Simulation summary

## CdCl2 in R-3m
revTPSS results
remark: it relaxed far from the starting structure
theoretical Eg: 4.11 eV
experiment: band gap 6.4 eV (single crystal, near-normal-incidence reflectance)

## Eu3In2P4 in Pnnm
vdW-DF-cx results
theoretical Eg: 0.00 eV
experiment: band gap 0.45 eV (orthorhombic, 298 K)

## InGaO3 II, geometry: r2SCAN
HSE06 results
theoretical Eg: 3.27 eV
experiment: InGaO3 (β-Ga2O3 type, C2/m): band gap 3.3 eV (approximate)

## Ba2YInTe5 in Cmc2_1, geometry: r2SCAN-rVV10
LC-ωPBE results
theoretical Eg: 5.66 eV
experiment: band gap 1.36 eV (powder, diffuse reflectance)

## Cs3Cu2I5 in Pnma
optB86b-vdW results
theoretical Eg: 2.50 eV
experiment: optical gap 4.25 eV (as the lowest-energy peak, at 10 K, by photoluminescence excitation spectroscopy, on a single crystal)

## monazite-type LaVO4
r2SCAN+D3 results
theoretical Eg: 3.95 eV
experiment: band gap 3.5 eV (monoclinic monazite, powder)

## α-Na2B4O7 in P-1
r2SCANh results
theoretical Eg: 6.15 eV

## beta-SrCN2
PBEsol results
theoretical Eg: 3.18 eV

## Na2ZnGe2S6 in Cc, on the r2SCAN structure
HSE06 with spin-orbit coupling results
theoretical Eg: 3.49 eV
experiment: band gap 3.25 eV

## CsSmCdSe3 in Cmcm, on the r2SCAN+rVV10 structure
HSE06 results
remark: 4f levels left out
theoretical Eg: 3.02 eV
experiment: band gap 2.45 eV (single crystal, (001) face)

## wakefieldite-(Nd) (NdVO4), geometry: r2SCAN
CAM-B3LYP results
remark: 4f levels left out
theoretical Eg: 7.66 eV
experiment: optical gap 3.72 eV (zircon, single crystal, 298 K, UV-vis absorption)

## vacancy-ordered double perovskite Cs2TeI6
r2SCAN results
theoretical Eg: 1.60 eV
experiment: optical gap 1.5 eV (powder, 300 K, UV-visible absorption onset)

## pyrite-type OsS2 in Pa-3
r2SCAN+rVV10, corrected for spin-orbit coupling results
theoretical Eg: 0.05 eV
experiment: optical gap 2.0 eV (298 K)

## LiYF4 in I41/a
BEEF-vdW results
theoretical Eg: 8.12 eV
experiment: band gap 10.3 eV (scheelite, single crystal)

## layered perovskite Sr2TiO4
HSE06+D3 results
theoretical Eg: 3.63 eV
experiment: band gap 3.52 eV (powder, 295 K, diffuse reflectance)

## wurtz-kesterite Li2ZnSnSe4, geometry: r2SCAN
PBE0 results
theoretical Eg: 3.23 eV
experiment: band gap 2.0 eV (powder, diffuse reflectance)

## m-GaTe, geometry: r2SCAN-rVV10
G0W0 from r2SCAN, plus r2SCAN's shift by spin-orbit coupling results
theoretical Eg: 1.88 eV
experiment: band gap 1.65 eV (room-temperature photoluminescence peak)

## rock-salt ZrC in Fm-3m
HSEsol results
theoretical Eg: 0.00 eV

## K2EuGeSe5 in P2_1/c, geometry: r2SCAN-rVV10
HSE06 results
theoretical Eg: 1.66 eV
experiment: band gap 1.84 eV (monoclinic)

## α-AgGaO2
SCAN results
theoretical Eg: 1.01 eV
experiment: optical gap 2.38 eV (optical onset)

## half-Heusler YNiSb
rVV10 results
theoretical Eg: 0.29 eV

## Sr4V2O4(Se2O5)(SeO3)4 in Fdd2
r2SCAN0 results
theoretical Eg: 5.24 eV
experiment: band gap 2.66 eV (powder, UV-vis diffuse reflectance)

## K2ZnSn2Se6 in P4/ncc, geometry: r2SCAN-rVV10
HSE06 with spin-orbit coupling results
theoretical Eg: 2.42 eV
experiment: K2ZnSn2Se6 (tetragonal): band gap 1.71 eV

## tetragonal BiOCl
PBEsol results
theoretical Eg: 2.51 eV
experiment: band gap 3.22 eV